Computed values

We ran DFT-r2SCAN on scheelite ZrGeO4 (biaxial ε∥ = -1.5%, (001) plane) and found that its volume per atom is 10.3 Å3/atom. Experimentally, unstrained ZrGeO4 (I41/a) has a volume of 10.41 Å³/atom (diffraction).

We ran DFT-PBEsol on the calcium tin sulfide CaSn2S3 (space group P-3m1) (3 GPa) and found that its volume per atom is 22.6 Å3/atom.

We ran DFT-PBEsol on Hf2Ir2Co2InSn (space group P-4m2) and found that its volume per atom is 16.2 Å3/atom.

When LaCoPb2 intermetallic (space group Cmcm) is calculated with PET-OMat-S (machine-learned potential), the volume per atom is 25.9 Å3/atom.

We ran vdW-DF2 on the cesium lithium vanadium iodide Cs2LiVI6 (space group P-3m1) (+3% uniaxial strain parallel to [0001]) and found that its volume per atom is 42.8 Å3/atom.

When Fe2ZnSi (space group P4/mmm) (+4.5% uniaxial strain along [001]) is calculated with PET-OMat-S (machine-learned potential), the volume per atom is 11.6 Å3/atom.

We ran r²SCAN-L on Sc3NiZn2 intermetallic (space group P4/mmm) and found that its volume per atom is 17.5 Å3/atom.

When Xe (space group Fm-3m) (4 GPa) is calculated with rVV10, the volume per atom is 41.3 Å3/atom.